Simulation summary

compound; space group; system; functional; remark; result; observed
La2Pd2Al; Fdd2; -; PBEsol; -; formation enthalpy -0.8 eV/atom; -
Mn8Ga; I4/mmm; -; MACE-MPA-0 (machine-learned potential); -; "Voigt–Reuss–Hill shear modulus 42.05 GPa; isotropic Young's modulus in the Voigt–Reuss–Hill (VRH) scheme 114.0 GPa; elastic constant C11 235.6 GPa; elastic constant C12 47.23 GPa; elastic constant C13 113.7 GPa; elastic constant C33 168.2 GPa"; -
MnCrB4; P6/mmm; -; r2SCAN; doubtful; cell volume per atom 8 Å³ per atom; -
CoNi4Fe3; I4/mmm; -; v2-sregTM; doubtful; "mean density of states in a window of roughly ±0.4 eV centred on E_F 0.625 states/eV per atom; DOS spin polarization near E_F -39.71 %; maximum spin magnetic moment on a single atom 2.777 μ_B"; -
MoC; F-43m; -; LDA; -; computed energy gap 0.0 eV; MoC (phase not stated): band gap 0 eV (a metal, no gap)
TiZnIn; P63/mmc; -; MACE-MPA-0 (machine-learned potential); -; formation enthalpy -0.1 eV/atom; -
Br3F; Cmc21; at 6 GPa; optPBE-vdW; -; m_e* 0.35 mₑ; -
MoPtAgAl; F-43m; -; RPA@PBEsol; doubtful: it includes the strain energy of another functional's geometry; formation enthalpy 0.0 eV/atom; -
CsLuCl2Br2; R3m; -; r2SCAN; -; formation enthalpy -2.2 eV/atom; -
PtTe2; P-3m1; -; RPA@r2SCAN; -; formation enthalpy -0.4 eV/atom; formation enthalpy -81 kJ/mol (powder, 298.15 K, calorimetry)
Cs6TaNbS8; P-43m; -; HSE06; -; "computed E_g (direct) 3.506 eV; optical transition energy (median) 7.415 eV"; -
ordered Cd0.25Hg0.75Te; Pmn21; -2.25% isotropic strain within the (001) plane; Stillinger-Weber (force field); -; "E_strained − E_unstrained 7.851 meV per atom; mean in-plane normal stress in the tension-positive convention -1.688 GPa"; -